DFT results

With PBE+D3, we obtain for akimotoite (MgSiO3) (remark: doubtful) a hole conductivity effective mass (directional harmonic mean) of 2.264 m_e.
With PBE+D3, we obtain for P-site Se (next to 4 Si) in CuSi2P3 in P3m1, trigonal (substituted fraction x = 1/12) a density of states within about 0.4 eV of the Fermi energy of 0.391 states/eV per atom.
Calculations on AlIn3Ga2Sb6 in P1, triclinic with PET-OMAD-S (machine-learned potential) yield a speed of sound (longitudinal, polycrystalline) of 3.653 km/s, a polycrystalline transverse sound velocity of 1.968 km/s and a Debye temperature from elastic constants of 207.1 K.
Calculations on a 2D form of CdHgPCl in R3m, rhombohedral (number of layers: 3) with PBE+D3(BJ) yield a calculated energy band gap of 0.00 eV.
With PBEsol, we obtain for ScGa2In3N6 in C2/m, monoclinic an electron effective mass m* of 0.14 m_e.
With LDA, we obtain for a 2D form of ε-InSe (number of layers: 2) a calculated energy band gap of 0.89 eV. When InSe (P-6m2) is measured, the optical gap is 1.9 eV (film, 2 layers, 300 K, photoluminescence).
Calculations on the (010) surface of Ga3P2As in Cm (5.8 Å film) with LDA yield a calculated E_g^dir of 0.564 eV.
With LDA, we obtain for InGaSe2 in P63mc a ΔE_f of -0.50 eV atom⁻¹.
With rev-vdW-DF2, we obtain for a 2D form of Ta2Te in P4/nmm, tetragonal (number of layers: 2) a mean nearest-neighbour distance of 2.882 Å, an out-of-plane distance between the outermost atoms of 18.67 Å and an average layer-to-layer distance of 10.95 Å.
With PBEsol, we obtain for ordered Na1.5Li0.5CO3 in Cm, monoclinic a frequency of the highest optical mode at Γ in the computed cell of 1469 cm-1.
With PBEsol, we obtain for a (001)-oriented film of ZnF2 (thickness ~8 Å, Mg replacing the outermost Zn atoms) a conduction band minimum below the vacuum level of 2.96 eV.
With PBEsol, we obtain for the (100) surface of Ga3As2Sb in Imm2 (8.2 Å film) a calculated E_g^dir of 0.955 eV.
With MACE-MPA-0 (machine-learned potential), we obtain for the (10-11) surface plane of Te-I (thickness t = 9.5 Å) (remark: doubtful) a surface energy σ of 0.13 J m-2.
Calculations on a neutral Zn vacancy in Cu2ZnPbS4 in I-4 (32-atom cell, from the pure elements) with PBEsol yield a formation enthalpy of 2.35 eV.
With PBEsol, we obtain for a (111)-oriented film of NiSi2 (thickness ~9 Å, Mo replacing the outermost Si atoms) a calculated energy band gap of 0.00 eV.
With HSEsol, we obtain for the (0001) surface plane of beta-Si3N4 (thickness t = 7.3 Å) a calculated E_g^dir of 3.230 eV. In the lab, bulk Si3N4 (cubic spinel, Fd-3m) shows a band gap of 4.8 eV (powder, soft X-ray absorption and emission spectroscopy).
Calculations on ordered In0.5Al0.5P0.5As0.5 in Pm, monoclinic with PBE0@PBE yield a calculated E_g^dir of 2.393 eV.
Calculations on the (010) surface plane of HfO2 in P21212, orthorhombic (thickness t = 5.1 Å) with HSE06@PBE yield a calculated energy band gap of 3.55 eV. Measurements on HfO2 (phase not stated) find a band gap of 6.0 eV (gate oxide).
Calculations on NbSTe in R3m, rhombohedral with SevenNet-l3i5 (machine-learned potential) (remark: doubtful: it includes the strain energy of another functional's geometry) yield a ΔE_f of -0.70 eV atom⁻¹.
Calculations on Zr2AlN in P63/mmc, hexagonal with LAK yield a density of states within about 0.4 eV of the Fermi energy of 0.359 states/eV per atom.
With PBE, we obtain for O substituting for N in wurtzite AlN in P63mc (1 in 24) a ΔE_sub of 0.16 eV.
With PET-OMAD-S (machine-learned potential), we obtain for LaBC in I4mm an atomic volume of 17.7 A^3/atom.
Calculations on FePt3 in Pmmm, orthorhombic with r2SCAN yield a density of states within about 0.4 eV of the Fermi energy of 0.816 states/eV per atom, a spin polarisation in the vicinity of the Fermi level of -18.29 % and a largest atomic spin magnetic moment of 3.450 μB. In experiments on FePt3 (Pm-3m), the ordered moment is 3.3 μB (for Fe).
Calculations on W-site Nb (next to 2 Mo and 6 W) in ordered W0.6Mo0.4 in Fmmm, orthorhombic (4.76% Nb-doped) with r2SCAN yield a length of lattice vector a of 3.164 Å, a b lattice parameter of 4.478 Å, a c lattice constant of 22.37 Å, a ⟨d_NN⟩ (dopant site, 8-fold coordination) of 2.756 Å and a per-atom volume change ΔV/V_0 of 0.294 %.